Simulation summary

InGaAl2Sb4 [Cm] by DFT-PBEsol => V/N 30 Å³/atom
CdGa2Se4 [P-42m], on the lattice of ZnGa2Se4 by DFT (LDA) (remark: without LO-TO splitting) => highest Γ-point phonon frequency 278 cm^-1 [expt.: unstrained CdGa2Se4 (I-4): highest zone-centre phonon = 257 cm⁻¹ (single crystal, room-temperature Raman)]